Simulation summary

Crystal  Symmetry  System  Method  Remark  Result  lab value
OsPSb  Pmn2$_1$, orthorhombic  -  DFT-PBEsol  doubtful  total (electronic + ionic) dielectric constant 33.8  -
GaBNP  Pmc2$_1$, orthorhombic  -  DFT (r2SCAN)  -  unit-cell edge length a 3.231 Å; b lattice parameter 5.682 Å; c 5.146 Å; D$_{calc}$ 4.413 g/cm³; average nearest-neighbor distance ⟨d$_{NN}$⟩ 1.797 Å  -
SnAuAg$_4$  C2, monoclinic  -1.2% uniaxial strain along [001]  DFT (r2SCAN)  -  lowest optical phonon frequency at Γ (imaginary shown as negative) 57.05 cm^-1  -
ZrLiSe$_2$  P-3m1, trigonal  -  DFT (r2SCAN)  -  formation enthalpy -1.56 eV per atom  -
ZnMgO$_2$  P4/nmm, tetragonal  4 + 4 superlattice  rigid-ion Morse (force field)  -  average volume per atom 9.3 Å³ per atom  -
Al$_4$AsP$_3$  Amm2, orthorhombic  -  r2SCAN0  -  theoretical band-gap energy 2.90 eV  -
Al$_5$CuZr  P4/mmm, tetragonal  -  DFT (r2SCAN)  -  average volume per atom 16.6 Å³ per atom  -
CaPdGeSi2  I4mm  -  PET-OMat-S (machine-learned potential)  -  formation enthalpy -0.49 eV per atom  -
zinc aluminum selenide (ZnAl$_2$Se$_4$)  I-42m, tetragonal  -  hybrid DFT (HSE06)  -  average volume per atom 24.2 Å³ per atom  ZnAl2Se4 (I-4): volume 23.58 Å³/atom (diffraction)
RhPdCaP$_2$  I-4m2, tetragonal  -  DFT-PBEsol  -  compression modulus 141 GPa  -
Al$_3$CoTa$_2$  R-3m, rhombohedral  -  hybrid DFT (HSE06)  -  single-crystal elastic constant C33 374.8 GPa; single-crystal elastic constant C44 125.8 GPa; Poisson's ratio (Hill) 0.252; longitudinal sound velocity v$_l$ (polycrystalline) 5.938 km s⁻¹; S-wave velocity of the polycrystalline material 3.421 km s⁻¹; Debye temperature derived from elastic moduli 464.0 K  -
CsRbO$_6$  Cmmm, orthorhombic  -  HSE03  without LO-TO splitting  highest optical phonon frequency at Γ 1409 cm^-1  -
SnAuCd  F-43m, cubic  on the lattice of AgAuSn  hybrid DFT (HSE06)  -  theoretical band-gap energy 0.00 eV  -
Ag$_8$La$_2$SrBa  Immm, orthorhombic  -  PET-MAD-S 1.6 (machine-learned potential)  -  formation enthalpy -0.31 eV per atom  -
Al$_5$InAs$_3$P$_3$  P3m1, trigonal  -1% biaxial strain in the (0001) plane  DFT-PBEsol  -  theoretical direct band gap 1.176 eV  -
PtCr$_3$N  Pm-3m, cubic  -  hybrid DFT (HSE06)  not the ground state; doubtful  average volume per atom 10.9 Å³ per atom  -
ThCr2Si2-type Ni$_2$LaAs$_2$  -  -1.5% biaxial strain in the (001) plane  hybrid DFT (HSE06)  without LO-TO splitting  highest optical phonon frequency at Γ 246 cm^-1  -
titanium diselenide (TiSe$_2$)  I4$_1$/amd, tetragonal  -  r2SCAN+D3(BJ)-ATM  -  average volume per atom 22.3 Å³ per atom  TiSe2 (P-3m1): volume 21.80 Å³/atom (diffraction)
Sn$_2$InPtBa  Imm2, orthorhombic  -0.8% biaxial strain in the (001) plane  DFT (r2SCAN)  -  lowest optical phonon frequency at Γ (imaginary shown as negative) 49.98 cm^-1  -
Rh3Zn2Sb  P-3m1  -  hybrid DFT (HSE06)  -  lowest optical phonon frequency at Γ (imaginary shown as negative) 115.3 cm^-1  -
Ag$_7$CuGe  Imm2, orthorhombic  -  hybrid DFT (HSE06)  -  formation enthalpy 0.07 eV per atom  -
Bi$_2$Ag$_5$Cs  P3m1, trigonal  -  BLYP  -  density of electronic states g(E) within roughly 0.2 eV on either side of the Fermi level 0.353 states/eV per atom  -
Mg$_4$RbP$_3$  P4/mmm, tetragonal  -  DFT (r2SCAN)  -  D$_{calc}$ 2.354 g/cm³; average nearest-neighbor distance ⟨d$_{NN}$⟩ 2.699 Å; unit-cell edge length a 4.346 Å; c 10.29 Å; average P-site bond length (first coordination sphere) 2.612 Å  -
AlIn$_3$N$_4$  Cm, monoclinic  -  DFT-PBEsol  -  average volume per atom 14.6 Å³ per atom  -